Simulation summary

crystal & symmetry & measured & functional & formation energy [eV per atom] \\
\hline
LaMg$_{2}$Ni & Cmcm, No. 63 & - & DFT (r2SCAN) & -0.21 \\
Mo2Cr21C6 & Fm-3m & - & DFT (r2SCAN) & 0.09 \\
ZnBe$_{2}$Te$_{3}$ & Cc, No. 9 & - & hybrid DFT (HSE06) & -0.53 \\
orthorhombic Co3Fe2Er & Cmmm & - & DFT (r2SCAN) & -0.13 \\
Li2Mn4N3 & P21/c & - & DFT (r2SCAN) & -0.52 \\
CuMg$_{2}$V$_{2}$O$_{8}$ & P2$_{1}$/c, No. 14 & - & r2SCAN+U & -2.40 \\
SrP & P$\bar{6}$2m, No. 189 & - & DFT (r2SCAN) & -1.25 \\
BaInSb & P3m1, No. 156 & - & r2SCAN+rVV10 & -0.85 \\
MgW$_{2}$O$_{6}$ & Pmn2$_{1}$, No. 31 & - & r2SCAN+U & -2.27 \\
L21 Co$_{2}$FeGe & - & formation enthalpy -46.39 kJ/mol (powder, 298 K, high-temperature direct synthesis calorimetry) & DFT (PBEsol) & -0.18 \\
m-lithium zirconium oxide & - & formation enthalpy -1757.3 kJ/mol, or -3.0355 eV/atom (298 K) & hybrid DFT (HSE06) & -2.84 \\
La5Ir19P12 & P-62m & - & DFT (r2SCAN) & -0.85 \\
BeSnP$_{2}$ & I$\bar{4}$2d, No. 122 & - & DFT (r2SCAN) & -0.30 \\
MnF$_{3}$ (manganic fluoride) & C2/c, No. 15 & formation enthalpy -1071.1 kJ/mol (298 K) & r2SCAN+U & -2.77 \\
Ca2V3O8 & C2/m & - & hybrid DFT (HSE06) & -2.86 \\
monoclinic Cu2HgSnTe2Se2 & C2, no. 5 & - & r2SCAN+rVV10 & -0.23 \\